First-principles data

PBE predicts that the (001) surface of ZnTa2O6 (space group C2) (11.7 Å film) has an E_vac − E_CBM of 2.10 eV.

PBE predicts that a neutral S vacancy (next to 1 Hf, 1 Sn and 1 Zr) in HfZr2SnS8 (space group C2/m) (24-atom cell) (remark: doubtful) has a total spin magnetic moment of the cell of 0.222 Bohr magnetons and a maximum local spin moment of 0.025 Bohr magnetons.

PBE predicts that Hf2ZrTiO8 (hafnium zirconium titanium oxide) (space group P-42m) has a largest normal-mode wavenumber at the simulation cell's Brillouin-zone center of 716.8 1/cm.

r2SCAN gives neutral antisite gold on the lithium sublattice in intermetallic Li2AuCd (space group Fm-3m) (supercell of 32 atoms) an average outward movement of the atoms coordinating the defect site of 0.093 Å and a maximum atomic displacement in the host lattice of 0.104 Å.

PET-OMat-S (machine-learned potential) predicts that neutral interstitial hafnium in HfZrC2 (hafnium zirconium carbide) (space group R-3m) (28-atom cell, chemical potentials of the pure elements) has a ΔEf of 9.71 eV.

PBE predicts that strontianite (SrCO3) (space group Pnma) has an average volume per atom of 13.4 Å³ per atom. Measurements on SrCO3 (Pnma) find a volume of 12.95 Å³/atom (diffraction).

PBEsol predicts that the (001) face of MgTa2O6 (magnesium tantalum oxide) (space group P4_2/mnm) (18.4 Å slab) has a surface energy of 2.24 J/m².

PBEsol gives the (010) surface of In2Ga2AlP5 (space group Cm) (7.9 Å film) an E_vac − E_VBM of 5.40 eV.

PBEsol gives SnSiO4 (space group C2221) an average volume per atom of 16.3 Å³ per atom.

LDA gives a neutral Sr-on-Bi antisite in Sr4Bi3 (space group I-43d) (28-atom cell, Bi-rich) a ΔEf of 3.04 eV.

PBE gives LaYRu6B4 (space group P6/mmm) an average volume per atom of 13.5 Å³ per atom.

PBEsol gives LiAgNb2Te6 (lithium silver niobium telluride) (space group C2/m) a Nb–neighbour distance averaged over the 8 closest atoms of 2.892 Å.

PBEsol gives the (0001) face of InCu3O2 (indium copper oxide) (space group R-3m) (13.1 Å slab) a surface energy of 0.10 J/m².

r2SCAN+D3(BJ) predicts that substitutional nitrogen on the oxygen site (1-fold site) in CdSeO3 (space group Pnma) (dopant: N, 8.33%) has a total spin magnetic moment of the cell of 1 Bohr magnetons and a maximum local spin moment of 0.527 Bohr magnetons.

r2SCAN gives zinc-blende SiGe (space group F-43m) a Hill shear modulus of 62.81 GPa, an E_Hill of 151.1 GPa, a ν (Hill average) of 0.203, a speed of sound (longitudinal, polycrystalline) of 6.578 km/s, a transverse elastic wave velocity in the polycrystal of 4.016 km/s and a θD from the mean sound velocity of 475.1 K.

r2SCAN predicts that the (010) surface of Mg2CdZnO4 (space group Cm) (6.7 Å film) has an E_vac − E_CBM of 3.76 eV.

r2SCAN gives a 2D form of Al2TaNbTe8 (aluminum tantalum niobium telluride) (remark: doubtful: it includes the strain energy of another functional's geometry) a mixing energy relative to isostructural AlNbTe4 and AlTaTe4 sheets of -0.152 meV/atom.

optB88-vdW predicts that the (010) face of HfPtSi2 (hafnium platinum silicide) (space group Pmc2_1) (20.4 Å slab) has a calculated electronic band gap of 0.00 eV.

r2SCAN predicts that the (100) surface of In6Al (space group C2/m) (5.8 Å film) has a surface energy of 0.35 J/m².

PBEsol gives TiZnTe4 (titanium zinc telluride) (space group P2/m) an E_form of -0.33 eV per atom.

PBE+D3(BJ) predicts that a neutral selenium-site vacancy (site 1 of 6) in ZrHf3Se6Te2 (space group Pm) (24-atom cell, chemical potentials of the pure elements) has a ΔEf of 3.89 eV.

PBEsol predicts that the (010) face of Al5P2As3 (space group Cm) (5.9 Å slab) has an E_vac − E_CBM of 5.19 eV.

PBEsol gives neutral antisite germanium on the zirconium sublattice in Zr2GeSiO8 (space group P-4m2) (supercell of 24 atoms) an average outward movement of the atoms coordinating the defect site of -0.163 Å and a maximum atomic displacement in the host lattice of 0.170 Å.

PBEsol gives intermetallic InGaBi2 (space group P-4m2) (remark: doubtful) a density of states N(E) averaged over approximately EF ± 0.2 eV of 0.251 states/eV per atom.

PET-OMat-S (machine-learned potential) gives PtNi7GeSi3 (space group Pm) an incompressibility of 167 GPa.

PBE+D3(BJ) gives substitutional antimony on the sulfur site (site 1 of 4) in Sn3ZrS4Se4 (space group P3m1) (site fraction 1/12) (remark: doubtful: the moment doesn't fit the electron count, so bands are partly filled on this k-mesh) a total spin magnetic moment of the cell of 0.750 Bohr magnetons and a maximum local spin moment of 0.098 Bohr magnetons.

r2SCAN predicts that Na4O12IBr3 (space group R3) (remark: doubtful) has a CBM effective mass of 2.21 m0.

PBEsol predicts that the (10-10) face of wurtzite HgS (14.4 Å slab) has an E_vac − E_VBM of 5.48 eV. In the lab, HgS (phase not stated) shows an ionisation energy of 5.9 eV (photoelectric threshold).

PET-OMat-S (machine-learned potential) predicts that a neutral hafnium-site vacancy in HfZrN2 (hafnium zirconium nitride) (space group P-6m2) (36-atom cell, chemical potentials of the pure elements) has a ΔEf of 3.74 eV.

HSE06@PBE predicts that LiNa3Br2Cl2 (space group Cmm2) has a calculated electronic band gap of 5.39 eV.

r2SCAN gives the (10-10) face of YMg2 Laves phase (5.2 Å slab) (remark: doubtful: it includes the strain energy of another functional's geometry) a surface energy of 0.99 J/m².

LDA predicts that the (010) surface of Ca4PAsI2 (space group C2/m) (10.9 Å film) has an E_vac − E_CBM of 2.38 eV.